Simulation summary

tetragonal ordered LaPt2Ga1.5Al0.5 (No. 115), neutral antisite Pt on the La sublattice, 30-atom cell, from the pure elements by HSE06 (remark: doubtful: it includes the strain energy of another functional's geometry) → formation energy E_f 3.2 eV
orthorhombic CsC (No. 62), (0 1 0)-oriented surface, 7.4 Å film by r2SCAN (remark: doubtful: the cells may differ in a second way, such as a distortion that only some of them made, so their differences needn't come from the stated change) → IP 3.0 eV
monoclinic TiCoScSi2 (No. 12), (0 1 0)-oriented surface, 7.7 Å film by r2SCAN → average DOS within approximately ±0.2 eV of the Fermi level 0.884 states/eV per atom
triclinic CdAg2SiSeTe3 (No. 1) by PET-OMAD-S (machine-learned potential) → E_f -0.1 eV/atom
tetragonal BiAg2BaP (No. 129), Mg-on-Ag substitution (4-fold site), 1 in 16 by r2SCAN → lattice parameter a 4.695 angstrom, cell parameter along the c axis 11.51 angstrom, mean dopant–neighbour distance over the 4 closest atoms 2.655 angstrom, atomic volume change ΔΩ/Ω0 0.260 %
trigonal Ta2SnPtSe8 (No. 156) by OFR2 → average DOS within approximately ±0.4 eV of the Fermi level 0.326 states/eV per atom
In2Al2AsSb3 (Cm), P substituting for As (next to 3 Al and 1 In), 1 in 6 by r2SCAN → calculated gap between the highest occupied and lowest unoccupied levels 0.000 eV
cubic AlGaPdRu (No. 216), Sn-on-Ga substitution, 1 in 8 by r2SCAN → average DOS within approximately ±0.4 eV of the Fermi level 0.388 states/eV per atom
rhombohedral PtFe5 (No. 166) by EAM (force field) (remark: not the ground state) → elastic stiffness constant C44 22.02 GPa, Poisson's ratio from the Hill-averaged bulk and shear moduli 0.413, longitudinal wave speed cL in a polycrystal 4.255 km/s, aggregate shear-wave velocity VS 1.634 km/s, Debye temperature from elastic constants 225.5 K
monoclinic Pt2Fe2V (No. 12) by SevenNet-l3i5 (machine-learned potential) (remark: doubtful: it relaxed to a cell whose proportions differ from the given one's by over 8%) → E_f -0.3 eV/atom
monoclinic Cu8AgPt3 (No. 12), (0 0 1)-oriented surface, 6.4 Å film by r2SCAN+rVV10 (remark: doubtful: the cells may differ in a second way, such as a distortion that only some of them made, so their differences needn't come from the stated change) → E_vac − EF 5.1 eV
SnRuSe, slab cut parallel to the (010) plane, about 9 Å thick (on the ordered crystal's own axes), with Te for the outermost Se by r2SCAN → calculated band gap Eg 0.0 eV
trigonal Cd3Mg3S4Te2 (No. 156), Sb-on-Te substitution (next to 3 Cd and 1 Mg), 1 in 8 by SevenNet-0 (machine-learned potential) → ΔE_sub 1.0 eV
Fe5Ir (Cmmm), (100) surface, 6.1 Å film by HISS (remark: doubtful: it includes the strain energy of another functional's geometry) → surface energy per unit area 2.1 J/m2
Mg6GaSn (P4/mmm), neutral Ga-on-Mg antisite (next to 8 Mg and 4 Sn), 32-atom cell, from the pure elements by PBEsol → formation energy E_f 0.1 eV
trigonal copper gallium telluride (CuGaTe2) (No. 156), As-on-Te substitution (next to 3 Cu and 1 Ga), 1 in 18 by PBEsol (remark: doubtful: the average over energy may be far from the value at the Fermi level itself, and can even change the other way) → average DOS within approximately ±0.4 eV of the Fermi level 0.237 states/eV per atom
trigonal RhTaBaO6 (No. 149), (11-20)-oriented surface, 10.5 Å film by HSE06 → net magnetic moment μ 0.1 μB/atom
Ti2PBi (P63/mmc) by r2SCAN+SOC (remark: doubtful: it includes the strain energy of another functional's geometry) → E_f -0.8 eV/atom
Zr5CN4 (Immm), (010) surface, 4.6 Å film by PET-OMAD-S (machine-learned potential) → surface energy per unit area 1.5 J/m2
orthorhombic molybdenum disilicide (MoSi2) (No. 62), (0 0 1)-oriented surface, 16.7 Å film by BLYP → average DOS within approximately ±0.2 eV of the Fermi level 0.193 states/eV per atom
SrLa4Ag5, (110) film, about 8 Å thick, with Cd for the outermost Ag by PBEsol → nearest-neighbor distance averaged over all atoms 3.229 angstrom, distance between the outermost atomic planes 5.843 angstrom, distance from a substituent to the closest unsubstituted atom of the slab 3.224 angstrom
rhombohedral MoTiC (No. 160), (11-20)-oriented surface, 4.5 Å film by MS-PBEl → E_vac − EF 3.4 eV
tetragonal Ir5Cr (No. 123), (1 1 0)-oriented surface, 3.8 Å film by HISS → calculated band gap Eg 0.0 eV
trigonal Zr2YN3 (No. 164) by HSE06 (remark: doubtful: it includes the strain energy of another functional's geometry) → E_f -1.9 eV/atom
tetragonal Au3Mg5 (No. 140), (1 0 1)-oriented surface, 11.9 Å film by r2SCAN+SOC → average DOS within approximately ±0.2 eV of the Fermi level 0.332 states/eV per atom
monoclinic MnLi2TeO6 (No. 5), (1 0 0)-oriented surface, 4.7 Å film by HSE06 → highest spin magnetic moment among all atomic sites 2.500 μ_B
hexagonal plutonium trichloride (PuCl3) (No. 176), La-on-Pu substitution, 1 in 6 by r2SCAN (remark: doubtful: it includes the strain energy of another functional's geometry) → ΔE_sub -1.9 eV
Cu2CdSiS4 (Pmn21) by HSE06 → volume 19 Å^3/atom [expt.: volume 19.24 Å³/atom (diffraction)]
cubic Ga3RuY (No. 221), Ge-on-Ga substitution (14-fold site), 1 in 18 by r2SCAN → lattice parameter a 6.382 angstrom, mean dopant–neighbour distance over the 14 closest atoms 3.205 angstrom, atomic volume change ΔΩ/Ω0 -0.297 %
monoclinic YLa5Sb6 (No. 12) by PBEsol → average DOS within approximately ±0.4 eV of the Fermi level 0.202 states/eV per atom, Hill shear modulus 31.38 GPa, E_Hill 79.82 GPa, Poisson's ratio from the Hill-averaged bulk and shear moduli 0.272, longitudinal wave speed cL in a polycrystal 3.955 km/s, aggregate shear-wave velocity VS 2.215 km/s
Ti6PdSb2 (P31m), neutral Ti vacancy (13-fold site), 27-atom cell by LDA → average DOS within approximately ±0.4 eV of the Fermi level 1.100 states/eV per atom
tetragonal FeNb2 (No. 140), Mn-on-Fe substitution, 1 in 8 by PBEsol → average DOS within approximately ±0.4 eV of the Fermi level 1.199 states/eV per atom